In the lab, GeSe (Pnma) shows a volume of 22.91 Å³/atom (diffraction). According to DFT (PBEsol), rock-salt GeSe [Fm-3m] has a volume of 21 Å³/atom.